When antifluorite Na₂S [Fm-3m] (+1.6% biaxial strain in the (001) plane) is calculated with PBE, the density is 1.794 g/cm^3, the average distance from each atom to its closest neighbor is 2.863 Å, the shortest bond length from Na to its first coordination sphere is 2.863 Å, the longest Na bond length in the first coordination shell is 2.863 Å and the lattice strain Δd/d_0 of the (001) planes is -0.889 %. In experiments on unstrained Na2S (cubic, Fm-3m), the density is 1.856 g/cm³ (287 K). We ran rSCAN on the Co-Pt compound CoPt [Pm-3m] (at 4 GPa) and found that its D(E) averaged from about 0.2 eV below to about 0.2 eV above E_F is 0.822 states/eV per atom, its mean carrier speed at the Fermi energy is 4.522 10⁵ m/s, its near-E_F spin polarization is -81.46 % and its largest local magnetic moment (spin contribution) is 2.145 Bohr magnetons. In the lab, CoPt (CuAuI type, P4/mmm) at ambient pressure shows an ordered moment of 1.6 μB (for Co, ordered). When In₂GaAlO₆ (indium gallium aluminum oxide) [P-6m2] (-2.25% biaxial strain in the (0001) plane) is calculated with GW (G0W0 from PBE), the calculated minimum direct band gap is 4.075 eV. When Ir₂TlSi₂ (iridium thallium silicide) [P-3m1] is calculated with PBEsol, the lowest optical phonon frequency at Γ (imaginary shown as negative) is -55.92 cm⁻¹. When wurtzite GaAs [P6₃mc] (+2.4% biaxial strain in the (0001) plane) is calculated with PET-OMat-S+D3(BJ) (machine-learned potential), the average volume per atom is 23.9 Å^3/atom. As measured, unstrained GaAs (F-43m) has a volume of 22.59 Å³/atom (diffraction). When ordered Zr₀.₅Hf₀.₅N [Pmmn] (-1.5% uniaxial strain along [010]) is calculated with PET-OMat-S (machine-learned potential), the average volume per atom is 11.8 Å^3/atom. When Hf₂ZrGeO₈ [Pmm2] is calculated with LDA, the density is 8.600 g/cm^3, the average distance from each atom to its closest neighbor is 1.995 Å, the a is 3.476 Å, the b-axis lattice constant is 3.484 Å, the c is 10.35 Å and the mean Ge-site bond distance (CN = 4) is 1.953 Å. We ran PBEsol on Ba₃Mn₂O₈ (barium manganese oxide) [R-3m] (+1% uniaxial strain along [0001]) and found that its a is 5.640 Å, its c is 21.46 Å, its density is 5.476 g/cm^3, its average distance from each atom to its closest neighbor is 1.911 Å, its shortest bond length from Mn to its first coordination sphere is 1.677 Å and its longest Mn bond length in the first coordination shell is 1.698 Å. Experimentally, unstrained Ba3Mn2O8 (R-3m) has a density of 5.25 g/cm³. Experimentally, unstrained Ba3Mn2O8 (R-3m) has a = 5.711, c = 21.444 Å (295 K, diffraction). When Sn2PtS4Se2 [P-3m1] is calculated with rev-vdW-DF2, the hole effective mass (harmonic mean over directions) is 1.083 m0. We ran r2SCAN on TaNb₅C₆ (tantalum niobium carbide) [P-6] (+1% biaxial strain in the (0001) plane) and found that its average volume per atom is 12.4 Å^3/atom. When ordered Ge₀.₂Si₀.₈C [I-4m2] (on the lattice of SnSi4C5) is calculated with r2SCAN, the calculated minimum direct band gap is 1.979 eV. When Tl3AsSe2S [Cm] (+0.75% biaxial strain in the (001) plane) is calculated with PBEsol, the average volume per atom is 27.2 Å^3/atom. When Sr2ZrTiO6 [I4/m] (-2.25% uniaxial strain along [110], other dimensions held) is calculated with PBEsol, the ΔE vs. the undeformed cell is 6.745 meV per atom and the tension-positive uniaxial stress is -7.311 GPa. When Y2GeSiO7 [Pm] is calculated with PBE, the calculated band gap is 4.18 eV. We ran PBE on AuSbTe₂ [R3m] (-1.5% biaxial strain in the (11-20) plane) (remark: doubtful) and found that its ΔE vs. the undeformed cell is 2.408 meV per atom. When a two-dimensional structure of TiBr₃ (titanium bromide) (-0.75% uniaxial strain along a shortest lattice vector) is calculated with r2SCAN, the net magnetization is 0.25 μB/atom.